Computed values

When unstrained ScB2 (P6/mmm) is measured, the band gap is 0 eV (a metal, no gap). Calculations on AlB2-type ScB2 (space group P6/mmm) (+0.8% biaxial strain in the (10-10) plane) with r2SCAN meta-GGA yield a calculated VBM–CBM gap of 0.00 eV.
With DFT (PBEsol), we obtain for B2PSb (space group R3m) (under uniaxial strain of -1.5% in the [0001] direction) a calculated VBM–CBM gap of 0.35 eV.
In experiments on Si0.5Ge0.5 (alloy, amorphous), the optical gap is 1.43 eV (film, hydrogenated a-Si,Ge:H, about 50 at.% Ge, magnetron sputtered, Tauc plot). Calculations on zincblende SiGe (space group F-43m) (-1.6% (001) biaxial strain) with DFT-LDA yield a calculated VBM–CBM gap of 0.35 eV.
Calculations on half-Heusler NiHfSi with GW (G0W0 from PBEsol) yield a calculated VBM–CBM gap of 1.27 eV.
With DFT (PBEsol), we obtain for Ga2Li (space group Fm-3m) a calculated VBM–CBM gap of 0.00 eV.
With PBE+D3, we obtain for CaBr2 (space group Fm-3m) a calculated VBM–CBM gap of 3.88 eV.
With GW (G0W0 from PBE), we obtain for InBN2 (space group P-4m2) a calculated VBM–CBM gap of 1.59 eV.
Calculations on AlB2N2P (space group I-4m2) (-2.4% uniaxial strain along [100]) with DFT (PBEsol) yield a calculated VBM–CBM gap of 0.60 eV.
Experiment gives ZnS (zinc-blende, F-43m) at ambient pressure a band gap of 3.67 eV (298 K, direct, optical absorption). Calculations on zincblende ZnS (under 5 GPa pressure) with HSE06@PBE yield a calculated VBM–CBM gap of 3.69 eV.
Calculations on Nb2TaHfN4 (space group P-6m2) with DFT (PBEsol) yield a calculated VBM–CBM gap of 0.00 eV.
Experimentally, unstrained TaKO3 (perovskite, Pm-3m) has a band gap of 3.5 eV (approximate). Calculations on TaKO3 (space group Pm-3m) (+0.75% (001) biaxial strain) with WC yield a calculated VBM–CBM gap of 2.10 eV.
With PBE+D3(BJ), we obtain for Al2PSb (space group P-4m2) (under uniaxial strain of -1% in the [100] direction) a calculated VBM–CBM gap of 0.54 eV.
Experiment gives LiCl (rock salt, Fm-3m) at ambient pressure a band gap of 9.4 eV (mostly low-temperature values). Calculations on rocksalt LiCl (under 5 GPa pressure) with PBE+D3 yield a calculated VBM–CBM gap of 7.07 eV.
In experiments on AgGaO2 (R-3m), the optical gap is 2.4 eV (powder, optical onset). Calculations on 2H-AgGaO2 (space group P63/mmc) with DFT-LDA yield a calculated VBM–CBM gap of 0.88 eV.
Measurements on PbSe (Fm-3m) find a band gap of 0.27 eV (halite). With GW (G0W0 from PBE), we obtain for rock-salt PbSe (space group Fm-3m) a calculated VBM–CBM gap of 0.36 eV.
Calculations on Be4Se3S (space group P-43m) with PBEsol+D3(BJ) (remark: doubtful: the pseudopotential, basis or grid may have caused an error) yield a calculated VBM–CBM gap of 3.57 eV.